Calculated properties

r2SCAN+rVV10 predicts that monoclinic C₄H₃FeO₄P [Cc] has a formation energy of -0.6 eV/atom. PBEsol predicts that monoclinic LiY₂RuO₆ [C2/m] (at a pressure of 5 GPa) has a largest spin moment on one atom of 1.905 μB. r²SCAN predicts that rhombohedral ErTlS₂ [R3̄m] has a largest spin moment on one atom of 2.903 μB. PBEsol predicts that tetragonal PdAu₆Sn [I4/mmm] (at the lattice parameters of PdAu₆Ga) has a density of states within about 0.2 eV of the Fermi level of 0.242 states/eV per atom, a shear modulus (Hill average) of 42.91 GPa, a Young's modulus (Hill average) of 120.3 GPa, an elastic constant C11 of 240.4 GPa, an elastic constant C12 of 201.6 GPa and an elastic constant C13 of 179.5 GPa. PBEsol predicts that Be2Mg3Se2Te3 [R3m] has a volume of 26 Å³/atom. PBEsol+D3(BJ) predicts that trigonal Ga₂Al₂PAs₃ [P3m1] (+1% strain applied along the [0001] axis) has a theoretical smallest direct gap of 1.192 eV. PET-OMat-S (machine-learned potential) gives tetragonal Mo₆AlSi [P4/mmm] (at the lattice parameters of Fe₆AlSi) a shear modulus (Hill average) of 61.23 GPa, a Young's modulus (Hill average) of 177.4 GPa, an elastic constant C11 of 594.0 GPa, an elastic constant C12 of 570.1 GPa, an elastic constant C13 of 567.4 GPa and an elastic constant C33 of 589.1 GPa. LAK gives B2 RhAl ((001) plane strained biaxially by -1.5%) a theoretical band gap of 0.0 eV. r2SCAN0 gives monoclinic SbAs₃Te₆ [P2₁/m] ((001) plane strained biaxially by +3.6%) a theoretical band gap of 1.4 eV. PBEsol predicts that tetragonal LiCd₂GaTe₄ [I4̄2m] has a volume of 32 Å³/atom. TASK predicts that Hf3TiC2S2 [P-3m1] (P-3m1 order with 5% unlike pairs) has a density of states within about 0.4 eV of the Fermi level of 0.210 states/eV per atom. Measurements on unstrained Na2O (Fm-3m) find a volume of 14.25 Å³/atom (diffraction). HSE06 gives cubic Na₂O [Fd3̄m] ((111) plane strained biaxially by -2%) a volume of 40 Å³/atom. Experimentally, ZrSe3 (P21/m) at ambient pressure has a volume of 23.74 Å³/atom (diffraction). r2SCAN+D3(BJ) predicts that orthorhombic ZrSe₃ [Cmcm] (at a pressure of 1 GPa) has a volume of 24 Å³/atom. PBEsol gives WTi2Al3 [Amm2] (-2.4% uniaxial strain along [001]) a density of states within about 0.2 eV of the Fermi level of 0.703 states/eV per atom, an energy relative to the unstrained cell of 3.285 meV/atom and a uniaxial stress, positive in tension of -2.575 GPa. LDA predicts that CoPd5 [R32] (-1% biaxial strain in the (0001) plane) has a theoretical band gap of 0.0 eV. r²SCAN predicts that orthorhombic Ag₂InF₅ [Cmcm] (+1% biaxial strain in (010), no Poisson relaxation) (remark: doubtful) has a hole mass (harmonic mean over directions) of 3.953 m_e.